We ran MACE-MPA-0 (machine-learned potential) on MnCu3Sb2 (P4mm) (remark: without LO-TO splitting) and found that its highest-frequency Γ mode without LO–TO splitting is 175 cm^-1. When AlZnAu (F-43m) is calculated with DFT-PBEsol (remark: without LO-TO splitting), the highest-frequency Γ mode without LO–TO splitting is 235 cm^-1. We ran DFT-PBEsol on Ga6P4SbAs (Cm) (on the lattice of In6P4SbAs) (remark: without LO-TO splitting) and found that its highest-frequency Γ mode without LO–TO splitting is 273 cm^-1. When WO2 (Fm-3m) (under 6 GPa pressure) is calculated with MACE-MPA-0 (machine-learned potential) (remark: without LO-TO splitting), the highest-frequency Γ mode without LO–TO splitting is 342 cm^-1. When CdHg3S4 (P3m1) is calculated with DFT-PBEsol (remark: without LO-TO splitting), the highest-frequency Γ mode without LO–TO splitting is 288 cm^-1. When unstrained Ti2ThO6 (brannerite (monoclinic), C2/m) is measured, the highest zone-centre phonon is 765 cm⁻¹ (ceramic, Raman spectroscopy). When thorium brannerite (Ti2ThO6) ([001] axis strained uniaxially by +1%) is calculated with SevenNet-l3i5 (machine-learned potential) (remark: without LO-TO splitting), the highest-frequency Γ mode without LO–TO splitting is 726 cm^-1. We ran DFT (LDA) on NbTaCs2O6 (P4/mmm) (remark: without LO-TO splitting) and found that its highest-frequency Γ mode without LO–TO splitting is 691 cm^-1. We ran DFT-PBEsol on NiAs-type BiPt (P63/mmc) (remark: without LO-TO splitting) and found that its highest-frequency Γ mode without LO–TO splitting is 172 cm^-1. We ran DFT-PBEsol on AlScO3 (R-3c) (remark: without LO-TO splitting) and found that its highest-frequency Γ mode without LO–TO splitting is 749 cm^-1. In experiments on unstrained TaLaO4 (P21/c), the highest zone-centre phonon is 832 cm⁻¹ (polycrystal, 97.5% dense, infrared reflectivity fit). We ran SevenNet-l3i5 (machine-learned potential) on TaLaO4 (P-4m2) (in the YTaO4 lattice) (remark: doubtful; without LO-TO splitting) and found that its highest-frequency Γ mode without LO–TO splitting is 717 cm^-1. When Co2SeS (P-6m2) is calculated with PET-OMat-S (machine-learned potential) (remark: without LO-TO splitting), the highest-frequency Γ mode without LO–TO splitting is 234 cm^-1. We ran DFT-PBEsol on SnHfO3 (Pm-3m) (remark: without LO-TO splitting) and found that its highest-frequency Γ mode without LO–TO splitting is 595 cm^-1. We ran PET-OMat-S (machine-learned potential) on a nanosheet of CdCaCl4 (uniaxial strain of -1.5% in the sheet plane, transverse to the shortest primitive vector) (remark: without LO-TO splitting) and found that its highest-frequency Γ mode without LO–TO splitting is 262 cm^-1. We ran PBE+D3(BJ) on HfF2I2 (Cmmm) (at 1 GPa) (remark: without LO-TO splitting) and found that its highest-frequency Γ mode without LO–TO splitting is 454 cm^-1. We ran r2SCAN+rVV10 on ZnGe2SiO5 (P3m1) (remark: without LO-TO splitting) and found that its highest-frequency Γ mode without LO–TO splitting is 771 cm^-1. Experiment gives PtS2 (P-3m1) a highest zone-centre phonon of 343 cm⁻¹ (film, Raman). We ran PBE+D3(BJ) on PtS2 (P-3m1) (remark: without LO-TO splitting) and found that its highest-frequency Γ mode without LO–TO splitting is 332 cm^-1.